DFT results

Compound & Space group & Case & Theory & Result & experiment \\
\hline
(112)-oriented D022 VPt$_3$ surface & #139 & - & r²SCAN & work function 5.16 eV & - \\
Cs2 Li2 O4 Ti1 & #2 & - & r²SCAN & volume per atom 17.1 Å³ per atom & - \\
potassium disulfide (K$_2$S$_2$) & #189 & - & r2SCAN+rVV10 & density ρ 1.98 g/cm^3; energy relative to competing phases -30 meV/atom; crystal binding energy relative to isolated atoms 3.12 eV atom⁻¹ & density 1.97 g/cm³ \\
Ge1 Hf1 & #225 & - & r2SCAN+rVV10 & formation enthalpy -0.70 eV atom⁻¹ & - \\
InSiI5 & P21/m & - & r2SCAN+rVV10 & density ρ 4.56 g/cm^3; energy relative to competing phases 49 meV/atom; crystal binding energy relative to isolated atoms 2.56 eV atom⁻¹ & - \\
Al1 Ga1 Pt1 & #127 & - & r²SCAN & net magnetic moment μ 0.00 μB/atom & - \\
LiFeSi & P21/m & - & r2SCAN+rVV10 & volume per atom 13.4 Å³ per atom & - \\
Ga2 Pd1 S4 & #87 & - & r²SCAN & volume per atom 21.2 Å³ per atom & - \\
Ru4SnSi3 & R3 & no spin & r²SCAN & K$_0$ 200 GPa & - \\
Fe1 O6 Sr2 Ti1 & #225 & - & r2SCAN+U & volume per atom 11.7 Å³ per atom & - \\
Cl4 Mn1 Na1 & #43 & - & r2SCAN+U & largest atomic magnetic moment 3.77 μB; μ_0M_s 0.32 T; energy gain of the FM state over the most stable alternative spin configuration 6 meV per magnetic atom & - \\
lithium gadolinium fluoride (LiGdF$_4$) & #88 & - & r²SCAN & density ρ 5.37 g/cm^3; energy relative to competing phases 3 meV/atom; crystal binding energy relative to isolated atoms 5.51 eV atom⁻¹ & - \\
K1 Pt1 Si3 & #107 & - & r²SCAN & energy relative to competing phases 107 meV/atom; electronic density of states at the Fermi level N(E$_F$) 0.41 per eV per atom & - \\
Bi1 Ca1 Cs1 & #129 & - & r²SCAN & density ρ 4.63 g/cm^3; crystal binding energy relative to isolated atoms 2.61 eV atom⁻¹ & - \\
Cl10 Co1 Gd6 & #2 & - & r2SCAN+rVV10 & formation enthalpy -2.17 eV atom⁻¹ & - \\
ditantalum nitride (Ta$_2$N) & #164 & - & r²SCAN & net magnetic moment μ 0.00 μB/atom & - \\
As2 Be2 Ca1 & #164 & - & r2SCAN+rVV10 & formation enthalpy -0.77 eV atom⁻¹ & - \\
Ag1 Cl6 Na2 Y1 & #148 & - & r²SCAN & density ρ 2.91 g/cm^3; energy relative to competing phases 9 meV/atom; crystal binding energy relative to isolated atoms 3.71 eV atom⁻¹ & - \\
Ag1 As4 Cu1 K1 & #22 & - & r²SCAN & net magnetic moment μ 0.00 μB/atom & - \\
La1 Mg1 O6 Ru1 Sr1 & #7 & - & r²SCAN & computed direct band gap 1.47 eV & - \\
ZnMn2O4 & I41/amd & - & r2SCAN+U+rVV10 & volume per atom 10.7 Å³ per atom & volume 10.80 Å³/atom (diffraction) \\
Co1 Sb1 Si1 & #31 & - & r²SCAN & volume per atom 16.6 Å³ per atom & - \\
Ir1 O4 V1 & #109 & - & HSE & computed direct band gap 0.91 eV & - \\
H4 Ni1 Sr2 & #12 & - & r²SCAN & density ρ 3.70 g/cm^3; energy relative to competing phases 49 meV/atom; crystal binding energy relative to isolated atoms 3.03 eV atom⁻¹ & - \\
Al4 Ce1 Ru5 & #12 & - & GGA-PBE & formation enthalpy -0.55 eV atom⁻¹ & - \\
thallic oxide (Tl$_2$O$_3$) & #12 & - & r²SCAN & density ρ 10.05 g/cm^3; energy relative to competing phases 74 meV/atom; crystal binding energy relative to isolated atoms 3.25 eV atom⁻¹ & Tl2O3 (Ia-3): density 10.11 g/cm³, cohesive energy 3.12 eV per atom (heats of formation) \\
Br1 F6 Na1 & #148 & - & r²SCAN & formation enthalpy -1.50 eV atom⁻¹ & - \\
F6 Sr2 Zn1 & #139 & - & GGA-PBE & formation enthalpy -3.29 eV atom⁻¹ & - \\
Co1 Mn1 Se2 & #115 & - & r²SCAN & volume per atom 23.1 Å³ per atom & - \\
Al1 Hf1 Ir2 & #139 & - & r²SCAN & formation enthalpy -1.07 eV atom⁻¹ & - \\
Ag1 I2 Tl1 & #140 & - & r2SCAN+rVV10 & shear modulus 10 GPa; E 26 GPa & - \\
Fe2 Sc1 Si2 & #139 & - & r²SCAN & largest atomic magnetic moment 2.50 μB; μ_0M_s 0.79 T; magnitude of the spin polarization at the Fermi level 7 %; energy gain of the FM state over the most stable alternative spin configuration 23 meV per magnetic atom & - \\